Simulation summary

| compound | space group | system | measured | functional | result |
|---|---|---|---|---|---|
| scandium iridium phosphide (Sc₃Ir₄P₄) | Immm, orthorhombic | - | - | r²SCAN | interband ε_2 at 0.5 eV 32; interband ε_2 at 0.75 eV 23; interband ε_2 at 1 eV 15; interband ε_2 at 1.25 eV 16; interband ε_2 at 1.5 eV 17; interband ε_2 at 2 eV 13 |
| Na4CoIr3S8 | R-3m | 193Ir Mössbauer spectrum | - | r²SCAN | isomer shift (IS) at the Ir site relative to Ir metal -0.78 mm/s |
| PbInCrF6 | P-31c | - | - | r2SCAN+U | ΔH_f -2.6 eV per atom |
| iron aluminum boride (Fe₂AlB₂) | P4/mbm, tetragonal | - | Fe2AlB2 (Cmmm): ordered moment 1.3 μB (for Fe, 8 K, neutron powder diffraction) | r²SCAN | magnetic moment at the Fe site 1.56 Bohr magnetons |
| Sr-Au-Ga compound SrAu₃Ga | P6₃/mmc, hexagonal | - | - | r²SCAN | Re(ε) at 633 nm -5.3; ε_2 at 633 nm 15 |
| Sr-Pd-In-Sn compound Sr₂Pd₄InSn | P-3m1, trigonal | - | - | r²SCAN | C_abs/V of a small sphere in water (400–700 nm) 34 μm²/μm³; C_abs/V of a small sphere in water (700–1350 nm) 6.0 μm²/μm³ |
| BiInTeO₆ | P-31c, trigonal | - | - | r²SCAN | per-atom electron population of the occupied O(2p) states 5.0; centre of gravity of the occupied O 2p states with respect to the top of the valence band -2.89 eV |
| Ca-Cu-Ag-Al compound CaCuAg₂Al₂ | Cmmm, orthorhombic | - | - | r²SCAN | C_abs/V of a small sphere in water (400–700 nm) 25 μm²/μm³; C_abs/V of a small sphere in water (700–1350 nm) 5.0 μm²/μm³ |
| CaY4Pd5 | P4/mmm | - | - | r²SCAN | bulk modulus 83 GPa |
| Co-Cu compound Co₄Cu | I4/m, tetragonal | - | - | r²SCAN | reflectance at 450 nm 62 %; reflectance at 550 nm 60 %; reflectance at 633 nm 62 %; reflectance at 650 nm 63 % |
| silver gallium chloride (AgGaCl₄) | P-42c, tetragonal | - | - | r2SCAN+rVV10 | cell volume per atom 28 Å3/atom |
| La3CSb | P63/mmc | - | - | r2SCAN+rVV10 | interband ε_2 at 3 eV 15; interband ε_2 at 5 eV 9.2 |
| Sc3Cu4Sn2 | P-62m | - | - | r²SCAN | second-order elastic constant C11 152 GPa; second-order elastic constant C12 61.3 GPa; second-order elastic constant C13 74.9 GPa; second-order elastic constant C33 154 GPa; second-order elastic constant C44 61.0 GPa |
| calcium nickel cobalt fluoride (CaNiCoF₆) | P4₂nm, tetragonal | - | - | HSE06 | calculated minimum direct band gap 5.29 eV |
| Mg-Cu-In compound MgCu₆In | Amm2, orthorhombic | - | - | r²SCAN | worst-axis resistivity scaling figure of merit ρ_0 × λ 11.7 ×10⁻¹⁶ Ω m² |
| promethium iron oxide (Pm₃FeO₆) | Cmc2₁, orthorhombic | - | - | r2SCAN+U | net magnetisation without the 4f contribution 5 μB per formula unit; magnetization μ₀M without 4f moments 0.40 T |